According to PBEsol, alpha-cristobalite germania (space group P41212, No. 92) has a single-crystal elastic constant C44 of 43.15 GPa.

According to PET-OMat-S (machine-learned potential), ordered In0.5Al0.5N (space group Cm, No. 8) has a V/N of 13.1 Å³ per atom.

According to revPBE+D3(BJ), SiGeN2O (space group Cc, No. 9) has a calculated band gap E_g of 4.02 eV.

According to LDA, CdSe (space group Fm-3m) has a Fermi velocity averaged over the Fermi surface of 4.340 10⁵ m/s.

At the revPBE level, the (010) surface of TiGeO4 (space group Cmmm) (16.3 Å film) shows a valence band maximum below the vacuum level of 7.47 eV.

At the PBEsol level, the rock-salt lead selenide(001) surface (15.2 Å film) shows a valence band maximum below the vacuum level of 4.45 eV.

At the PBE level, rock-salt lanthanum monotelluride (space group Fm-3m, No. 225) shows an average DOS within approximately ±0.4 eV of the Fermi level of 0.742 states/eV per atom.

According to PBE+D3(BJ), Sb substituting for S (site 6 of 8) in W2MoVS8 (space group P3m1) (12.5% Sb) has an average DOS within approximately ±0.4 eV of the Fermi level of 0.276 states/eV per atom, a spin polarization near E_F of -11.36 %, a total magnetization of the cell of 0.768 Bohr magnetons and a largest single-site spin moment (m_max) of 0.709 Bohr magnetons.

According to r²SCAN, a neutral Al vacancy defect (VAl) in Al2NP (space group R-3m, No. 166) (28-atom cell) has an average DOS within approximately ±0.4 eV of the Fermi level of 0.109 states/eV per atom.

According to PET-MAD-S 1.6 (machine-learned potential), PdAu2Cu5 (space group P4/mmm) has a G_VRH of 50.39 GPa, a polycrystalline Young's modulus (Hill) of 134.9 GPa, a single-crystal elastic constant C11 of 194.1 GPa, a single-crystal elastic constant C12 of 108.7 GPa, a single-crystal elastic constant C13 of 121.1 GPa and a single-crystal elastic constant C33 of 164.5 GPa.

As measured, Si3N4 (phase not stated) has a mean surface energy of 1.8 J/m² (clean powder). According to SevenNet-l3i5+D3(BJ) (machine-learned potential), the beta-silicon nitride(0001) surface (5.9 Å film) has a surface energy per unit area of 3.00 J m-2.

At the MS2 level, Cs2PbO3 (space group Cmcm, No. 63) (remark: doubtful: it includes the strain energy of another functional's geometry) shows a formation energy of -1.35 eV atom⁻¹.

At the PBE level, Fe3Ni5B4 (space group Pm, No. 6) shows a V/N of 8.9 Å³ per atom.

According to rigid-ion Morse (force field), ordered Sn0.25Si0.75O2 (space group C2, No. 5) has a compression modulus of 10 GPa.

According to MACE-MPA-0 (machine-learned potential), neutral Hf on the Nb site (HfNb) (site 2 of 2) in Hf3ZrNb4N8 (space group P-6m2, No. 187) (32-atom cell, from the pure elements) has an E_f of -1.48 eV.

According to PBE, a thin (001)-oriented layer of molybdenum digermanide (about 12 Å thick, with Al for the outermost Ge) has a nearest-neighbor distance averaged over all atoms of 2.660 Å, a thickness d from the bottommost to the topmost atom of 10.88 Å and a separation between a replacement atom and the closest atom in the rest of the thin film of 2.606 Å.

According to PET-OMat-S (machine-learned potential), the FeNi2(001) surface (space group P2/m, No. 10) (6.0 Å film) has a surface energy per unit area of 2.21 J m-2.

According to r²SCAN, substitutional C on the N site (CN) in TaWN2 (space group P-6m2, No. 187) (1 in 18) has an a of 2.907 Å, a lattice parameter c of 5.761 Å, a mean distance between the dopant and its 6 nearest neighbours of 2.205 Å and a ΔV_atom/V_atom of 0.162 %.

At the HSEsol level, a two-dimensional (2D) nanosheet of CoC2N2S2 (space group C2/m, No. 12) (2 layers) shows a total magnetic moment per atom of 0.14 Bohr magnetons per atom.

In experiments on In0.5Ga1.5O3 (alloy, monoclinic beta-Ga2O3 type (dominant), C2/m), the band gap is 4.55 eV (film). At the HSE06 level, substitutional Pb on the Ga site (PbGa) (site 2 of 3) in ordered In0.5Ga1.5O3 (space group Cm, No. 8) (16.7% Pb) (remark: doubtful: the moment doesn't fit the electron count, so bands are partly filled on this k-mesh) shows a calculated largest energy gap near the Fermi level of 1.438 eV, a calculated E_gap (HOMO-LUMO) of 0.000 eV, a total magnetization of the cell of 0.738 Bohr magnetons and a largest single-site spin moment (m_max) of 0.182 Bohr magnetons.

According to r²SCAN, Te substituting for As (site 2 of 3) in Al4As3Sb (space group R3m) (1 in 12) (remark: doubtful: it includes the strain energy of another functional's geometry) has a ΔE_sub of 1.34 eV.

According to PBE, Ti3GeO8 (space group Immm, No. 71) has a density of 4.551 g cm⁻³, a nearest-neighbor distance averaged over all atoms of 1.938 Å, an a of 5.923 Å, a b-axis length of 6.508 Å, a lattice parameter c of 6.517 Å and an average distance from Ge to its 6 nearest neighbors of 1.931 Å.

At the PBE+D3(BJ) level, In4Ga2TeSe5 (space group Cm, No. 8) shows a V/N of 28.4 Å³ per atom.

According to r²SCAN, CdAl2S2O2 (space group Imma) has an average distance from S to its 4 nearest neighbors of 2.383 Å.